Simulation summary

Within HSE06+D3(BJ), At2GdH in P63/mmc (in the LuHAt2 lattice) is found to have a calculated band gap of 2.8 eV. BaCu3O5Sr in Amm2 (under biaxial strain of -2% in the (001) plane) was studied in PBEsol (remark: without LO-TO splitting), where its highest zone-center phonon equals 574 cm⁻¹. When ScVO4 (I41/amd) is measured, the optical gap is 3.49 eV (77 K, lowest band of the luminescence excitation spectrum). ScVO4 in Cmcm was studied in HSE06, where its calculated smallest direct gap equals 4.639 eV. K2NaAuF6 in Fm-3m was studied in MS1 (remark: doubtful: a missing or small moment may come from starting with too little spin, or none), where its density of states within about 0.2 eV of the Fermi level equals 0.913 states/eV per atom. Within HSE06, SbScSe in P4/nmm is found to have a density of states within about 0.2 eV of the Fermi level of 0.356 states/eV per atom. C4CrSiTi2 in P3m1 was studied in r2SCAN+SOC, where its largest spin moment on one atom equals 2.130 μB and its largest orbital moment on one atom, in size equals 0.022 μB. Ca2LaNbO6 in R3 (at 8 GPa) was studied in mBJ, where its calculated band gap equals 4.6 eV. AuBi3Ca6Cu2 in Immm was studied in PBEsol, where its lowest optical phonon at the zone centre (negative if imaginary) equals 34.31 cm⁻¹. Sc2TiInO in P4/mmm (on the lattice of Sc2TiAlO) was studied in r²SCAN, where its mean distance to the nearest neighbour equals 2.292 Å and its mean distance from the In site to its 12 nearest neighbours equals 3.033 Å. Experimentally, CdIn2Te4 (I-4) has a volume of 34.10 Å³/atom (diffraction). CdIn2Te4 in I4/m was studied in HSE06, where its volume equals 37 Å³ per atom. ordered Mo0.75W0.25O3 in Cm (under biaxial strain of +2.4% in the (001) plane) was studied in HISS, where its calculated band gap equals 3.4 eV. Within r2SCAN+SOC, Ta4W in R-3m is found to have a volume of 18 Å³ per atom. Within BEEF-vdW, CoIn2Sc3 in P4/mmm (under biaxial strain of +2.4% in the (110) plane) (remark: doubtful) is found to have a spin polarisation near the Fermi level of -8.81 % and an energy relative to the unstrained cell of 9.666 meV/atom. Experiment gives unstrained AlAs (zincblende, F-43m) a smallest direct gap of 3.03 eV (300 K, excitonic gap, high impurity content, photoluminescence). Within WC, zincblende AlAs (under biaxial strain of +0.5% in the (111) plane) is found to have a calculated smallest direct gap of 1.759 eV. Within MACE-MPA-0 (machine-learned potential), CuHfPdPt in I-4m2 (under biaxial strain of +1.6% in the (001) plane) is found to have an energy relative to the unstrained cell of 4.872 meV/atom and a mean in-plane stress, positive in tension of 2.971 GPa. Within PBEsol, zincblende AlSb (applied [110]–[001] shear of +0.75%) is found to have a lowest optical phonon at the zone centre (negative if imaginary) of 311.6 cm⁻¹.